Simulation summary

| Formula | Symmetry | System | Theory | Computed E_g [eV] | observed |
|---|---|---|---|---|---|
| InAl5N6 | P3m1 | -3% biaxial strain in the (0001) plane | GW (G0W0 from PBE) | 2.35 | - |
| PrAgAl3 | I4mm | biaxially strained by -0.75% in the (100) plane | HSE06 | 0.00 | - |
| HfTaSeTe3 | Pm | biaxially strained by +2% in the (001) plane | HSE06 | 0.00 | - |
| Ba2Lu2O5 | Ima2 | - | HSE06 | 3.81 | - |
| Ta4IrCu3 | Pmmm | uniaxial strain ∥ [010]: +0.75% | optB86b-vdW | 0.00 | - |
| InB6As7 | R3 | - | GW (G0W0 from HSE06) | 2.02 | - |
| Au7Ag | Fm-3m | - | HSE12 | 0.00 | - |
| Mn2P | P63/mmc | - | HISS | 0.00 | Mn2P (P-62m): band gap = 0 eV (a metal, no gap) |